Simulation summary

BaPtTeS6 in P-31m, trigonal by DFT (PBEsol) → density of states within about 0.4 eV of the Fermi level 0.627 states/eV per atom, energy relative to the P312 order 73.11 meV/atom
manganese iron boride (MnFe3B4) in Cm, monoclinic by DFT (PBEsol) → density of states within about 0.4 eV of the Fermi level 0.654 states/eV per atom, spin polarisation near the Fermi level -37.13 %, largest spin moment on one atom 1.647 μB, energy relative to the Pmm2 order -3.389 meV/atom
Mg2GdLi intermetallic in I4/mmm, tetragonal by PBEsol+U → density of states within about 0.4 eV of the Fermi level 0.700 states/eV per atom, largest spin moment on one atom 7.436 μB
MnFe6Ni7 intermetallic in P4/mmm, tetragonal by DFT (PBEsol) → density of states within about 0.4 eV of the Fermi level 0.956 states/eV per atom, spin polarisation near the Fermi level -6.07 %, largest spin moment on one atom 2.486 μB
lanthanum palladium antimonide (LaPdSb2) in P4/nmm, tetragonal, on the lattice of UPdSb2 by DFT (PBEsol) → density of states within about 0.4 eV of the Fermi level 0.604 states/eV per atom
manganese iron boride (MnFe7B8) in Cm, monoclinic by DFT (PBEsol) → density of states within about 0.4 eV of the Fermi level 0.740 states/eV per atom, spin polarisation near the Fermi level -62.44 %, largest spin moment on one atom 1.647 μB
platinum copper antimonide (Pt6CuSb) in I4/mmm, tetragonal by HSE06 hybrid DFT → density of states within about 0.4 eV of the Fermi level 0.508 states/eV per atom
Ca2Ni6Cu3Ag in Imm2, +1.5% uniaxial strain along [001] by r2SCAN meta-GGA → density of states within about 0.4 eV of the Fermi level 0.951 states/eV per atom, energy relative to the unstrained cell 1.346 meV/atom, uniaxial stress, positive in tension 2.045 GPa
Sr2Fe3O3S2 in Pbam, orthorhombic by GAM → density of states within about 0.4 eV of the Fermi level 0.396 states/eV per atom, spin polarisation near the Fermi level -73.87 %, largest spin moment on one atom 3.484 μB [measured: ordered moment 3.6 μB (for Fe, 2 K, neutron powder diffraction)]
Hf3Fe intermetallic in Pnma, orthorhombic by DFT-LDA → density of states within about 0.4 eV of the Fermi level 1.070 states/eV per atom
C8H6N2O2Te4 in P-1, triclinic by rVV10 → density of states within about 0.4 eV of the Fermi level 0.106 states/eV per atom, shear modulus (Hill average) 7.27 GPa, Young's modulus (Hill average) 18.65 GPa, Poisson's ratio (Hill average) 0.282
Al5Cd intermetallic in Pmma, orthorhombic by DFT (PBEsol) → density of states within about 0.4 eV of the Fermi level 0.386 states/eV per atom